Calculated properties

crystal  space group  case  method  remark  ω_max(Γ) [cm-1]  observed
2H-SnS2  P-3m1  biaxial ε_∥ = +0.5%, (0001) plane  PBE+D3(BJ)  without LO-TO splitting  327  unstrained SnS2 (P-3m1): highest zone-centre phonon 339 cm⁻¹ (single crystal, room-temperature far-infrared reflectivity)
TiSTe  -  sheet, -1% biaxial strain in its plane  PBE  without LO-TO splitting  355  -
MgCdHgS3  P3m1  -  r2SCAN+rVV10  without LO-TO splitting  359  -
HfPbCSn  P3m1  -  SevenNet-0 (machine-learned potential)  without LO-TO splitting  695  -
ScAlN2  P4/mmm  P = 6 GPa  SevenNet-0 (machine-learned potential)  without LO-TO splitting  671  -
SnZnO2  P3m1  -  r²SCAN  without LO-TO splitting  487  -
KAgBr2  P-3m1  biaxial ε_∥ = +1.5%, (0001) plane  PBEsol  without LO-TO splitting  146  -
CrTiTaN3  P3m1  -  PET-OMat-S (machine-learned potential)  without LO-TO splitting  547  -
Zn2NCl  P3m1  +2% equibiaxial strain in (0001), other strain components zero  PET-MAD-S 1.6+D3(BJ) (machine-learned potential)  without LO-TO splitting  640  -
RuB2  Pmmn  +0.8% biaxial strain in the (001) plane  r²SCAN  without LO-TO splitting  801  -
Ga6NP3Sb2  P3m1  -  MACE-MPA-0 (machine-learned potential)  without LO-TO splitting  525  -
Cr2MnFe  P4/mmm  -  PBE  doubtful; without LO-TO splitting  291  -